Calculated properties

r²SCAN gives Al5P4As [I-4] (at 1 GPa) an atomic volume of 20.7 Å^3/atom.

PET-OMat-S (machine-learned potential) predicts that LiFeCl$_6$ [P$\bar{1}$] has an atomic volume of 22.5 Å^3/atom.

LDA+U gives InBiV2O8 [I-4m2] an atomic volume of 13.1 Å^3/atom.

mBEEF predicts that YTl$_2$InCl$_6$ [R3] has an atomic volume of 35.2 Å^3/atom.

rVV10 predicts that WNi6Sn [P4/mmm] has an atomic volume of 12.8 Å^3/atom.

PBEsol gives Li$_4$NCl [R$\bar{3}$m] ((0001)-plane biaxial strain: +1%) an atomic volume of 12.5 Å^3/atom.

SCAN predicts that MgTe [F-43m] has an atomic volume of 33.6 Å^3/atom. In the lab, MgTe (P63mc) shows a volume of 32.42 Å³/atom (diffraction).

PBEsol+D3(BJ) predicts that Rb$_2$Sr$_2$AsSb [P4mm] has an atomic volume of 38.7 Å^3/atom.

TM predicts that zinc gallium selenide [P$\bar{4}$2m] has an atomic volume of 23.4 Å^3/atom.

LDA predicts that CaAuP [P63/mmc] has an atomic volume of 19.8 Å^3/atom. Experiment gives it a volume of 20.47 Å³/atom (diffraction).

r²SCAN predicts that ordered In$_{0.5}$Ga$_{0.5}$Te [P4/mmm] (pressurized to 6 GPa) has an atomic volume of 25.3 Å^3/atom.

PET-OMAD-S (machine-learned potential) gives Ir$_2$Au$_5$ [C2/m] an atomic volume of 16.1 Å^3/atom.

CHGNet 0.3.0 (machine-learned potential) predicts that BeCdO$_2$ [I$\bar{4}$2d] (pressurized to 3 GPa) has an atomic volume of 10.5 Å^3/atom.

MS-PBEl predicts that Zr4AuCu [I422] has an atomic volume of 20.0 Å^3/atom.

optB88-vdW predicts that rock-salt hafnium nitride has an atomic volume of 11.6 Å^3/atom. As measured, HfN (Fm-3m) has a volume of 11.53 Å³/atom (diffraction).

HSE06 predicts that CdZn$_3$S$_3$Te [P3m1] (uniaxial strain ∥ [1$\bar{1}$00]: -0.75%) has an atomic volume of 23.4 Å^3/atom.